How well do first-principles methods describe MnSeO4 (Pnma)?

Volume: calculated: PBE+U 14.25 Å³/atom; r²SCAN+U+rVV10 13.28 Å³/atom; r²SCAN+U 13.56 Å³/atom | experiment: 13.39 Å³/atom (diffraction)
Density: calculated: r²SCAN+U 4.04 g/cm³; r²SCAN+U+rVV10 4.12 g/cm³ | experiment: 4.077 g/cm³ (β, ZnSO4 type, X-ray density); 4.157 g/cm³ (β, ZnSO4 type, X-ray density)
Néel temperature: calculated: r²SCAN+U 36 K | experiment: 30 K (β, ZnSO4 type)